We ran DFT-PBEsol on Co2Pt3NiCuAu (#2) and found that its computed bandgap is 0.0 eV.

When VRuCoGa (#99) is calculated with DFT-r2SCAN, the computed bandgap is 0.0 eV.

We ran DFT-HSE06 on CsCu5Se3 (#51) and found that its computed bandgap is 1.0 eV. In experiments on it, the band gap is 1.4 eV (optical absorption).

When a (110)-oriented surface of TiV2 (#139) (10.7 Å film) is calculated with DFT-r2SCAN, the computed bandgap is 0.0 eV.

When Mg2Sc2Co (I4/mmm) is calculated with DFT-PBEsol, the computed bandgap is 0.0 eV.

When Hf2W2C3 (#2) is calculated with DFT (LDA), the computed bandgap is 0.0 eV.

When a (100)-oriented surface of Sr2Cu (#140) (11.4 Å film) is calculated with DFT-HSE06, the computed bandgap is 0.0 eV.

When the (010) surface of Ba3Pd2Cu2 (C2/m) (4.4 Å film) is calculated with HISS, the computed bandgap is 0.0 eV.

We ran DFT-r2SCAN on CuSn2GaO4 (#12) and found that its computed bandgap is 1.1 eV.

We ran DFT-PBEsol on SrZrO3 (Pnma) and found that its computed bandgap is 3.7 eV.

When a (110)-oriented surface of InSnI3 (#12) (12.9 Å film) is calculated with DFT-HSE06, the computed bandgap is 2.4 eV.

We ran DFT-PBEsol on Sc2Cu2Zn (#127) and found that its computed bandgap is 0.0 eV.

When a (110)-oriented surface of Ti2Nb2CN3 (#123) (6.5 Å film) is calculated with HISS, the computed bandgap is 0.0 eV.

We ran DFT-HSE06 on Hf2IrSi2 (Immm) and found that its computed bandgap is 0.0 eV.

When a (10-10)-oriented surface of SrIn5 (#191) (17.9 Å film) is calculated with DFT-r2SCAN, the computed bandgap is 0.0 eV.

We ran DFT-HSE06 on a (001)-oriented surface of YCu3P2 (#12) (19.0 Å film) and found that its computed bandgap is 0.0 eV.

We ran mTASK on an isolated sheet of BSe (#166) (4 layers) and found that its computed bandgap is 3.1 eV.

When Cu2Si (#189) is calculated with DFT-HSE06, the computed bandgap is 0.0 eV.

When a (100)-oriented surface of CsRb2MgBr5 (#71) (5.2 Å film) is calculated with HISS, the computed bandgap is 5.3 eV.

We ran DFT-HSE06 on a (100)-oriented surface of Cu2Ge3O8 (#12) (4.8 Å film) (remark: not the ground state) and found that its computed bandgap is 2.8 eV.

When the (10-11) surface of hcp Ni (P63/mmc) (9.4 Å film) is calculated with TASK, the computed bandgap is 0.0 eV. Experiment gives bulk Ni (Fm-3m) a band gap of 0 eV (a metal, no gap).

We ran DFT-HSE06 on the (010) surface of Hf3Mo2Pd (Cmmm) (6.9 Å film) and found that its computed bandgap is 0.0 eV.

When a (100)-oriented surface of YNiAl2 (#65) (6.2 Å film) is calculated with DFT-HSE06, the computed bandgap is 0.0 eV.

We ran DFT-r2SCAN on the (10-11) surface of BaCa2Mg2Sn2 (R-3m) (8.7 Å film) and found that its computed bandgap is 0.0 eV.

We ran r2SCAN+D3(BJ)-ATM on a (110)-oriented surface of Y3ScAl4 (#123) (9.9 Å film) and found that its computed bandgap is 0.0 eV.

We ran rVV10 on Hf3S5Te (#157) and found that its computed bandgap is 0.8 eV.

We ran DFT-HSE06 on the (100) surface of YZn2Ga2 (P4/nmm) (6.1 Å film) and found that its computed bandgap is 0.0 eV.

We ran DFT-HSE06 on a (110)-oriented surface of FeCoGaSi (#216) (5.9 Å film) and found that its computed bandgap is 0.0 eV.

We ran DFT-HSE06 on Ta3NbCr3 (#187) and found that its computed bandgap is 0.0 eV.

We ran HSE06+D3(BJ) on a sheet of InGa5Te4S2 (Cm) (2 layers) and found that its computed bandgap is 2.0 eV.

We ran DFT-HSE06 on the (100) surface of PtAuCuIn (I-4m2) (6.0 Å film) and found that its computed bandgap is 0.0 eV.

We ran B1WC on KSrBi (#129) and found that its computed bandgap is 1.4 eV.